First-principles data

DFT (PBEsol) run on siderite (FeCO3) [R-3c], spins ferromagnetic finished: unit cell dimension a = 4.675 angstrom, unit cell dimension c = 14.89 angstrom, density = 4.096 g/cc, mean nearest-neighbor separation = 1.457 angstrom [measured: FeCO3 (siderite, R-3c): density 3.9 g/cm³ (given as specific gravity); FeCO3 (siderite, calcite type, R-3c): a = 4.689, c = 15.373 Å]
DFT (PBEsol) run on ordered Ge0.8Si0.2 [Imma], -3% biaxial strain parallel to (001) finished: unit cell dimension a = 3.859 angstrom, unit-cell edge length b = 3.861 angstrom, unit cell dimension c = 28.63 angstrom, density = 4.961 g/cc, mean nearest-neighbor separation = 2.396 angstrom, smallest first-neighbour distance of silicon = 2.350 angstrom
PBE+D3(BJ) run on SbSBr [Pnma], -1.2% biaxial strain parallel to (100) finished: unit cell dimension a = 8.271 angstrom, unit-cell edge length b = 3.885 angstrom, unit cell dimension c = 9.618 angstrom, density = 5.023 g/cc, mean nearest-neighbor separation = 2.658 angstrom, smallest first-neighbour distance of antimony = 2.518 angstrom [measured: SbSBr (Pnma): a = 8.178, b = 3.934, c = 9.7 Å (diffraction, on the paper's own axes); unstrained SbSBr (Pnma): density 4.94 g/cm³ (298 K, X-ray)]
DFT (PBEsol) run on YFe3GaBi [P-6m2], +3% uniaxial strain along [1-100] finished: unit cell dimension a = 5.503 angstrom, unit cell dimension c = 4.049 angstrom, density = 8.543 g/cc, mean nearest-neighbor separation = 2.590 angstrom, smallest first-neighbour distance of yttrium = 3.105 angstrom, d_max from Y to its first coordination shell = 3.492 angstrom
DFT (PBEsol) run on PtSnS2Te2 [P2/m], +1.5% biaxial strain parallel to (001) (remark: doubtful) finished: unit cell dimension a = 5.699 angstrom
DFT (PBEsol) run on ordered Zr0.25Ti0.75Si [Pm], +1.2% biaxial strain parallel to (001) finished: unit cell dimension a = 5.117 angstrom, unit-cell edge length b = 3.706 angstrom, unit cell dimension c = 6.527 angstrom, density = 4.658 g/cc, mean nearest-neighbor separation = 2.514 angstrom, smallest first-neighbour distance of titanium = 2.559 angstrom
DFT (PBE) run on ZrSi2O6 [C222], +1% uniaxial deformation along [100] finished: unit cell dimension a = 5.263 angstrom, unit-cell edge length b = 9.957 angstrom, unit cell dimension c = 6.009 angstrom, density = 2.567 g/cc, mean nearest-neighbor separation = 1.668 angstrom, smallest first-neighbour distance of oxygen = 1.630 angstrom
DFT (PBEsol) run on AlB2-type HfB2 [P6/mmm], under 4 GPa pressure finished: unit cell dimension a = 3.114 angstrom, unit cell dimension c = 3.433 angstrom, density = 11.52 g/cc, mean nearest-neighbor separation = 2.027 angstrom, smallest first-neighbour distance of hafnium = 2.486 angstrom, d_max from Hf to its first coordination shell = 2.486 angstrom [measured: HfB2 (P6/mmm) at ambient pressure: a = 3.14, c = 3.48 Å (powder); HfB2 (hexagonal, P6/mmm) at ambient pressure: density 11.19 g/cm³ (theoretical density)]
PBE+D3(BJ) run on SnO [Pmn21], -0.5% biaxial strain parallel to (010) finished: unit cell dimension a = 3.334 angstrom, unit-cell edge length b = 5.735 angstrom, unit cell dimension c = 3.848 angstrom, density = 6.081 g/cc, mean nearest-neighbor separation = 2.155 angstrom, smallest first-neighbour distance of oxygen = 2.155 angstrom [measured: unstrained SnO (P4/nmm): density 6.45 g/cm³ (given as specific gravity)]
PBE+U run on Na5Ni9O16 [P2/m] finished: unit cell dimension a = 5.156 angstrom, unit-cell edge length b = 11.63 angstrom, unit cell dimension c = 5.484 angstrom, conventional unit cell angle β = 109.0 deg
DFT (PBE) run on rhombohedral TiBaO3 [R3m], -3.6% uniaxial deformation along [1-100] finished: unit cell dimension a = 5.624 angstrom, unit cell dimension c = 7.145 angstrom, density = 5.783 g/cc, mean nearest-neighbor separation = 2.050 angstrom, smallest first-neighbour distance of oxygen = 1.850 angstrom, d_max from O to its first coordination shell = 1.936 angstrom [measured: unstrained TiBaO3 (P4mm): density 6.04 g/cm³; unstrained TiBaO3 (R3m): a = 5.655, c = 6.953 Å (diffraction)]
DFT (PBE) run on Zn2Fe5Tb2 [R-3m] finished: unit cell dimension a = 5.184 angstrom, unit cell dimension c = 36.86 angstrom
PBE+D3(BJ) run on NbInS2Se2 [Pm], -0.75% uniaxial deformation along [001] finished: unit cell dimension a = 5.804 angstrom, unit-cell edge length b = 3.573 angstrom, unit cell dimension c = 6.603 angstrom, density = 5.215 g/cc, mean nearest-neighbor separation = 2.520 angstrom, smallest first-neighbour distance of selenium = 2.645 angstrom
DFT (r2SCAN) run on NaBiZr2O6 [P4mm] finished: unit cell dimension a = 5.822 angstrom, unit cell dimension c = 4.250 angstrom, density = 5.884 g/cc, mean nearest-neighbor separation = 2.105 angstrom
PBE+U run on Mn3SbO4F3 [R3] finished: unit cell dimension a = 14.85 angstrom, unit cell dimension c = 3.882 angstrom
DFT (PBEsol) run on TaSiCSn [P3m1], at 10 GPa finished: unit cell dimension a = 3.064 angstrom, unit cell dimension c = 22.75 angstrom, density = 9.152 g/cc, mean nearest-neighbor separation = 2.141 angstrom, smallest first-neighbour distance of silicon = 1.757 angstrom, d_max from Si to its first coordination shell = 1.883 angstrom
DFT (PBE) run on ordered InP0.5As0.5 [R3m] finished: unit cell dimension a = 4.294 angstrom, unit cell dimension c = 21.05 angstrom, density = 4.972 g/cc, mean nearest-neighbor separation = 2.608 angstrom, smallest first-neighbour distance of indium = 2.584 angstrom, d_max from In to its first coordination shell = 2.675 angstrom
DFT (r2SCAN) run on Si5CGe4 [R3m] finished: unit cell dimension a = 3.775 angstrom, unit cell dimension c = 46.37 angstrom, density = 3.856 g/cc, mean nearest-neighbor separation = 2.246 angstrom, smallest first-neighbour distance of carbon = 1.901 angstrom, d_max from C to its first coordination shell = 1.901 angstrom
DFT (PBEsol) run on ordered Zr0.5Ti0.5O2 [P-4m2] finished: unit cell dimension a = 3.477 angstrom, unit cell dimension c = 5.147 angstrom, density = 5.421 g/cc, mean nearest-neighbor separation = 1.981 angstrom [measured: Zr0.5Ti0.5O2 (orthorhombic, Pbcn): density 5.15 g/cm³ (theoretical density from unit cell)]
DFT (PBE) run on Sr2ZrTiO6 [P4/mmm], at 5 GPa finished: unit cell dimension a = 5.665 angstrom, unit cell dimension c = 4.037 angstrom, density = 5.258 g/cc, mean nearest-neighbor separation = 2.144 angstrom, average distance from the Sr site to its 12 nearest neighbors = 2.840 angstrom
PBE+D3(BJ) run on NbW2VS8 [P3m1], +1.5% biaxial strain parallel to (0001) finished: unit cell dimension a = 3.235 angstrom, unit cell dimension c = 23.74 angstrom, density = 5.929 g/cc, mean nearest-neighbor separation = 2.417 angstrom, smallest first-neighbour distance of vanadium = 2.367 angstrom, d_max from V to its first coordination shell = 2.372 angstrom
DFT (PBE) run on Ni3PtFe4 [Cmmm], -1% uniaxial deformation along [010] finished: unit cell dimension a = 5.149 angstrom, unit-cell edge length b = 7.234 angstrom, unit cell dimension c = 5.158 angstrom, density = 10.28 g/cc, mean nearest-neighbor separation = 2.524 angstrom, smallest first-neighbour distance of platinum = 2.575 angstrom
PBE+U run on In4Pd2GdLu4 [Pbam] finished: unit cell dimension a = 8.061 angstrom, unit-cell edge length b = 18.08 angstrom, unit cell dimension c = 3.587 angstrom
DFT (PBE) run on SnAl2HfO6 [P4/mmm] finished: unit cell dimension a = 3.708 angstrom, unit cell dimension c = 7.515 angstrom, density = 7.184 g/cc, mean nearest-neighbor separation = 1.998 angstrom, smallest first-neighbour distance of aluminum = 1.836 angstrom, d_max from Al to its first coordination shell = 1.922 angstrom
DFT (PBEsol) run on rocksalt TiN finished: unit cell dimension a = 4.206 angstrom, density = 5.522 g/cc, mean nearest-neighbor separation = 2.103 angstrom [measured: a = 4.25 Å (rock-salt, annealed at 1700 C), density 5.4 g/cm³ (cubic, 293 K)]
DFT (PBE) run on ordered Cd0.5Zn0.5S [P3m1], -1.2% biaxial strain parallel to (0001) finished: unit cell dimension a = 3.954 angstrom, unit cell dimension c = 6.671 angstrom, density = 4.447 g/cc, mean nearest-neighbor separation = 2.400 angstrom, smallest first-neighbour distance of zinc = 2.346 angstrom, d_max from Zn to its first coordination shell = 2.401 angstrom
DFT (PBEsol) run on Ta3NaO8 [Pmmn] finished: unit cell dimension a = 3.798 angstrom, unit-cell edge length b = 8.765 angstrom, unit cell dimension c = 10.30 angstrom, density = 6.723 g/cc, mean nearest-neighbor separation = 1.904 angstrom
DFT (PBEsol) run on Ta6ZrC7 [R-3m], -2% uniaxial deformation along [0001] finished: unit cell dimension a = 3.177 angstrom, unit cell dimension c = 53.13 angstrom, density = 13.53 g/cc, mean nearest-neighbor separation = 2.220 angstrom, smallest first-neighbour distance of carbon = 2.212 angstrom, d_max from C to its first coordination shell = 2.290 angstrom
DFT (PBE) run on ordered Mg0.25Hg0.75O [Pm], under 2 GPa pressure finished: unit cell dimension a = 5.905 angstrom, unit-cell edge length b = 3.518 angstrom, unit cell dimension c = 6.307 angstrom, density = 8.746 g/cc, mean nearest-neighbor separation = 2.126 angstrom, average distance from the Hg site to its 4 nearest neighbors = 2.280 angstrom
PBE+U run on V3LiO2F6 [P21/c] finished: unit cell dimension a = 5.595 angstrom, unit-cell edge length b = 4.690 angstrom, unit cell dimension c = 10.50 angstrom, conventional unit cell angle β = 96.90 deg
DFT (PBEsol) run on Sn2Ti4CN [P-3m1] finished: unit cell dimension a = 3.132 angstrom, unit cell dimension c = 13.48 angstrom, density = 6.592 g/cc, mean nearest-neighbor separation = 2.309 angstrom
DFT (PBE) run on Ta2O5 [Pmmn], -0.5% biaxial strain parallel to (001) finished: unit cell dimension a = 3.851 angstrom, unit-cell edge length b = 13.06 angstrom, unit cell dimension c = 3.908 angstrom, density = 7.465 g/cc, mean nearest-neighbor separation = 1.917 angstrom, smallest first-neighbour distance of oxygen = 1.880 angstrom [measured: unstrained Ta2O5 (rhombic): density 8.2 g/cm³]